| Crystal | Space group | System | experiment | Functional | Remark | Result |
|---|---|---|---|---|---|---|
| α-SnO | P4/nmm, No. 129 | sheet, 3 layers | SnO (P4/nmm): ionisation energy = 4.65 eV (film, p-type, measured in air, photoelectron spectroscopy in air) | PBEsol+D3(BJ) | - | ionization potential (IP) 4.21 eV |
| monoclinic GeSiO4 | P21, No. 4 | Ga on the Si site, 1 in 4 | - | PBEsol | - | M_tot per cell 1 μ_B; largest local spin magnetic moment μ_spin 0.125 μ_B |
| triclinic tungsten chromium molybdenum nitride (W4CrMoN6) | P1, No. 1 | - | - | r2SCAN | - | density of electronic states g(E) within roughly 0.4 eV on either side of the Fermi level 0.460 states/eV per atom; spin polarization near the Fermi level 14.67 %; largest local spin magnetic moment μ_spin 2.450 μ_B |
| monoclinic Ga8Se7S | Cm, No. 8 | - | - | PBE+D3(BJ) | - | mean interlayer d-spacing 7.912 angstrom |
| (100) ε-InAu3 surface | - | 9.4 Å film | - | PBE | - | work function Φ 4.83 eV |
| anhydrite (CaSO4) | Cmcm | (001) surface, 7.0 Å film | - | HSE06 | - | calculated band-gap energy 7.13 eV |
| HfZrS2Se2 | Cm | sheet, 1 layer | - | r2SCAN+D3(BJ) | doubtful | ionization potential (IP) 6.20 eV |
| (11-20) trigonal Al2PSb surface | P3m1, No. 156 | 8.2 Å film | - | PET-MAD-S 1.6 (machine-learned potential) | - | specific surface energy 0.55 J/m^2 |
| monoclinic NbAlO4 | - | - | - | HSE06@PBE | - | calculated band-gap energy 5.54 eV |
| fluorite-type Al2Pt | Fm-3m, No. 225 | - | - | r2SCAN | - | density of electronic states g(E) within roughly 0.2 eV on either side of the Fermi level 0.372 states/eV per atom; ⟨v_F⟩ 10.44 10⁵ m/s |
| Zn3S2Se | Cm | Sb substituting for S (site 1 of 4), 12.5% Sb | - | PBE0 | doubtful: the moment doesn't fit the electron count, so bands are partly filled on this k-mesh | calculated largest spacing between adjacent energy levels near the Fermi level 1.386 eV; calculated HOMO-LUMO energy gap ΔE_HL 0.000 eV; M_tot per cell 0.750 μ_B; largest local spin magnetic moment μ_spin 0.227 μ_B |
| rhombohedral ZnSiN2 | R3m, No. 160 | - | - | PET-MAD-S 1.6+D3(BJ) (machine-learned potential) | - | E_form -0.74 eV atom⁻¹ |
| trigonal indium gallium aluminum arsenide (InGaAlAs3) | P3m1, No. 156 | Si on the Ga site, 1 in 4 | - | r2SCAN | doubtful | M_tot per cell 0.471 μ_B; largest local spin magnetic moment μ_spin 0.053 μ_B |
| trigonal AuCuSn2 intermetallic | P-3m1, No. 164 | (11-20) face, 8.6 Å film | - | PBEsol | - | density of electronic states g(E) within roughly 0.2 eV on either side of the Fermi level 0.482 states/eV per atom |
| wurtzite InAs | P63mc | (11-20) surface, 12.9 Å film | InAs (phase not stated): electron affinity = 4.9 eV (vacuum-cleaved surface) | r2SCAN | - | conduction band minimum below the vacuum level 4.13 eV |
| monoclinic AgP2VSe6 | C2, No. 5 | sheet, 2 layers | - | r2SCAN+D3(BJ) | doubtful: the cells may differ in a second way, such as a distortion that only some of them made, so their differences needn't come from the stated change | ionization potential (IP) 5.60 eV |
| trigonal Al3Ga3P2As4 | P3m1, No. 156 | In on the Ga site (site 1 of 3), 1 in 9 | - | PBEsol | - | calculated largest spacing between adjacent energy levels near the Fermi level 0.924 eV; calculated HOMO-LUMO energy gap ΔE_HL 0.924 eV |
| Ag3Li3Ga2 | P-6m2 | In substituting for Ag, 1 in 9 | - | PBEsol | - | energy of substitution -0.06 eV |
| Ruddlesden–Popper Ti2Sr3O7 | - | - | band gap = 3.44 eV (powder, 295 K, diffuse reflectance) | LDA | - | calculated largest spacing between adjacent energy levels near the Fermi level 1.758 eV; calculated HOMO-LUMO energy gap ΔE_HL 1.758 eV |
| rhombohedral Li3Ga2 intermetallic | R-3m, No. 166 | (0001) face, 9.2 Å film | - | MS2 | - | density of electronic states g(E) within roughly 0.2 eV on either side of the Fermi level 0.463 states/eV per atom |
| (11-20) rhombohedral SbAs surface | R3m, No. 160 | 4.0 Å film | - | CHGNet 0.3.0 (machine-learned potential) | - | specific surface energy 0.08 J/m^2 |
| rhombohedral Sn2GeSi5 | R3m, No. 160 | P on the Si site (site 5 of 5), 1 in 20 | - | PBE | - | energy of substitution 0.31 eV |
| rhombohedral Nb2Li16N8O | R-3, No. 148 | neutral O interstitial, 27-atom cell, from the pure elements | - | PBEsol | doubtful: it includes the strain energy of another functional's geometry | formation energy -0.88 eV |
| PtCu4 | R-3m | (10-11) surface, 6.7 Å film | - | MEAM (force field) | - | specific surface energy 1.43 J/m^2 |
| hexagonal tungsten molybdenum telluride (WMoTe4) | P-6m2, No. 187 | - | - | PBE | doubtful: it includes the strain energy of another functional's geometry | E_form -0.14 eV atom⁻¹ |
| InAlO3 | P63/mmc | neutral Al vacancy, 30-atom cell | - | PBEsol | - | M_tot per cell 2.998 μ_B; largest local spin magnetic moment μ_spin 0.457 μ_B |
| rhombohedral AlCu intermetallic | R-3m, No. 166 | (10-10) face, 6.4 Å film | - | PBEsol | - | density of electronic states g(E) within roughly 0.2 eV on either side of the Fermi level 0.318 states/eV per atom |
| tetragonal SiGe3O8 | P-4m2, No. 115 | - | - | PBE | - | volume 20.2 Å3/atom |
| monoclinic Pb6SeS2Te3 | Cm, No. 8 | - | - | PET-MAD-S 1.6 (machine-learned potential) | - | highest Γ-point phonon frequency of the simulation cell 187.9 cm^-1; alloy formation enthalpy from the Cm parent compounds Pb2SeTe and Pb2STe 3.293 meV per atom |
| Ti2Mo3 | C2/m | (100) surface, 12.7 Å film | - | LDA | doubtful: it includes the strain energy of another functional's geometry | specific surface energy 2.61 J/m^2 |
| rock-salt ZrN | - | neutral N interstitial, 32-atom cell, Zr-rich | - | PBEsol | - | formation energy 6.95 eV |
| B2 HfRu | Pm-3m | (110) surface, 13.6 Å film | - | LDA | doubtful: it includes the strain energy of another functional's geometry | specific surface energy 2.64 J/m^2 |